## PtIn2 (Fm-3m)
rSCAN results
average DOS within approximately ±0.4 eV of the Fermi level: 0.366 states/eV per atom

## (010) Bi3Y6TeSe2 surface (C2/m), 19.2 Å thick film
r2SCAN+SOC results
surface energy γ: 0.97 J m⁻²

## Ga2Te2S3 (C2/m)
BEEF-vdW results
CBM effective mass: 0.56 m_e

## La6In2Al (P-62m), (10-10) surface, 21.9 Å film
HSE06 results
electron work function: 2.63 eV

## In2CuLiSe4 (I-42m), neutral missing Se atom (VSe), 32-atom simulation cell, with respect to the elemental phases
PBEsol+D3 results
remark: doubtful: it includes the strain energy of another functional's geometry
E_f: 2.62 eV

## (10-10) NiTiSc surface (P-62m), 9.1 Å thick film
PBEsol results
electron work function: 3.55 eV

## Pb2AsI (R3m), neutral missing Pb atom (VPb) (6-fold site), 28-atom simulation cell, with respect to the elemental phases
r2SCAN+SOC results
remark: doubtful: it includes the strain energy of another functional's geometry
E_f: 1.23 eV

## SC16 GaAs (Pa-3), (001) surface, 3.5 Å film
LDA results
calculated band gap: 1.59 eV
experiment: bulk GaAs (F-43m): band gap 1.42 eV (300 K)

## Sb3Te2 (R-3m), (10-11) surface, 10.9 Å film
r2SCAN+SOC results
average DOS within approximately ±0.2 eV of the Fermi level: 0.285 states/eV per atom

## SnZrSe4 (P2/c), two-dimensional structure, 2 layers thick
vdW-DF2 results
ionisation energy: 6.48 eV

## (110) GaReSi surface (P4/nmm), 9.0 Å thick film
HSE06 results
remark: doubtful: it includes the strain energy of another functional's geometry
surface energy γ: 2.36 J m⁻²

## AlInAg6 (R-3), neutral antisite In on the Al sublattice (InAl), 32 atoms per supercell
HISS results
average DOS within approximately ±0.4 eV of the Fermi level: 0.226 states/eV per atom

## CsCoCl3 (cesium cobalt trichloride) (P63/mmc)
HSE06 results
highest spin moment of any atom: 2.640 Bohr magnetons
experiment: ordered moment 3.11 μB (for Co, extrapolated to 0 K, by neutron diffraction, on a single crystal)

## (010) Zn2HgTe3 surface (Imm2), 19.7 Å thick film
HISS+SOC results
ionisation energy: 5.40 eV

## (110) AuNb3 surface (P4/mmm), 4.8 Å thick film
HISS results
remark: doubtful: it includes the strain energy of another functional's geometry
surface energy γ: 2.06 J m⁻²

## Mo2Al (P-3m1)
HSE06 results
average DOS within approximately ±0.2 eV of the Fermi level: 0.379 states/eV per atom
average band velocity magnitude at EF: 7.307 10⁵ m/s